Calculations on PuLi7O6 (space group R3) with HSE06 yield a calculated E_g^dir of 3.07 eV.
With HSE06, we obtain for ScCuSrTe2Se (space group Cmcm) a calculated E_g^dir of 1.46 eV, a calculated E_g^SOC of 0.85 eV and a calculated E_g^dir (with SOC) of 1.27 eV.
With r2SCAN+U, we obtain for MnCrGeF6 (space group Cc) a calculated E_g^dir of 3.17 eV.
With HSE06, we obtain for HgZrTeO6 (space group P-31c) a calculated E_g^dir of 3.11 eV, a calculated E_g^SOC of 2.85 eV and a calculated E_g^dir (with SOC) of 3.04 eV.
With r2SCAN+rVV10, we obtain for BaTe (space group P6_3/mmc) a calculated E_g^dir of 1.90 eV and a calculated E_g^SOC of 1.49 eV.
With HSE06, we obtain for BaLu2Se4 (space group Pnma) a calculated E_g^dir of 2.08 eV, a calculated E_g^SOC of 1.96 eV and a calculated E_g^dir (with SOC) of 1.96 eV.
With HSE06, we obtain for AgLaOS (space group P4/nmm) a calculated E_g^dir of 2.38 eV and a calculated E_g^SOC of 2.37 eV.
Calculations on CrAg2O4 (space group Pnma) with HSE06 yield a calculated E_g^dir of 2.55 eV and a calculated E_g^SOC of 2.45 eV. In experiments on CrAg2O4 (Pnma), the band gap is 1.74 eV (orthorhombic, powder, UV-vis diffuse reflectance).
Calculations on AgNaO (space group I4/mmm) with HSE06 yield a calculated E_g^dir of 2.62 eV and a calculated E_g^SOC of 2.39 eV.
With HSE06, we obtain for Mn4MgO8 (space group R-3m) a calculated E_g^dir of 2.82 eV.
Calculations on Ge2ON2 (space group Cmc21) with GW (G0W0@r2SCAN) yield a calculated E_g^dir of 5.18 eV, a quasiparticle weight at the valence band maximum of 0.79, a Z(CBM) of 0.83, a calculated E_g^SOC of 5.03 eV and a calculated E_g^dir (with SOC) of 5.18 eV.
With HSE06, we obtain for LiNaRbSb (space group R3m) a calculated E_g^dir of 0.72 eV, a calculated E_g^SOC of 0.48 eV and a calculated E_g^dir (with SOC) of 0.53 eV.